Computed values

In experiments on Er2Ba3P4S16 (Pbcn), a = 19.078, b = 10.241, c = 12.568 Å (293 K, diffraction, on the paper's own axes). We ran r2SCAN+D4 on Er₂Ba₃P₄S₁₆ in Pbcn and found that its a is 19.112 angstrom, its b-axis lattice constant is 10.247 angstrom and its c-axis lattice parameter is 12.583 angstrom.
Experimentally, NaBrO3 (P213) has an optical gap of 4.85 eV (single crystal, fundamental absorption, indirect transitions, optical absorption). We ran HSE on NaBrO₃ in P2₁3 and found that its calculated VBM–CBM gap is 6.57 eV.
Measurements on Sb2S3 (Pnma) find a Debye temperature of 310 K (orthorhombic). We ran OFR2 on stibnite Sb2S3 in Pnma and found that its P-wave velocity is 3.12 km/s, its shear wave velocity is 1.80 km/s and its Debye temperature is 194 K.
When bismuthinite (Bi₂S₃) in Pnma (after r2SCAN+rVV10 structural relaxation) is calculated with r²SCAN (remark: of the electrons alone, at long wavelengths), the refractive index (RI) is 3.45 and the optical birefringence is 0.527.